Computed values

AgCrHfS4 (P2/m), under uniaxial strain of +1.6% in the [100] direction | GGA-PBEsol | volume 19 Å³ per atom
cubic magnesium germanide | r2SCAN meta-GGA | shear modulus (Hill average) 50.18 GPa | Young's modulus (Hill average) 116.2 GPa | elastic constant C11 125.3 GPa | elastic constant C12 22.32 GPa | elastic constant C44 49.31 GPa; vs experimental value: shear modulus 46.8 GPa (Voigt average from measured stiffnesses), C11 117.9 GPa, C12 23 GPa, C44 46.5 GPa (sound velocities)
LiFeN (P63mc) | GGA-PBE | lowest optical phonon at the zone centre (negative if imaginary) 61.79 cm⁻¹
GeTiO4 (Cmmm) | GGA-PBE | formation energy -2.3 eV per atom
cobalt(II) chloride, isolated sheet, +1.5% uniaxial strain along the shortest lattice vector | GGA-PBE | magnetic moment 1.0 μB per atom
FePtNi6 (P4/mmm) | MACE-MPA-0 (machine-learned potential) | volume 12 Å³ per atom
Ni4MgSn (P-6m2), pressure: 10 GPa | GGA-PBEsol | density of states within about 0.2 eV of the Fermi level 0.604 states/eV per atom
Ag3AuCl4 (P-43m) | B3LYP | theoretical smallest direct gap 2.045 eV
InGaS3 (R3c), -0.8% equibiaxial strain in (0001) | GGA-PBE | energy relative to the unstrained cell 1.459 meV/atom | mean in-plane stress, positive in tension -1.322 GPa
SrAl2TiO6 (R32) | GGA-PBEsol (remark: doubtful) | electron effective mass 1.50 electron masses
iron(II) selenide (P4/nmm), under uniaxial strain of -1.5% in the [110] direction | rev-vdW-DF2 (remark: doubtful) | volume 18 Å³ per atom; vs experimental value: unstrained FeSe (P4/nmm): volume 19.66 Å³/atom (295 K, diffraction)
AuAgSn3 (C2) | GGA-PBE | density of states within about 0.2 eV of the Fermi level 0.374 states/eV per atom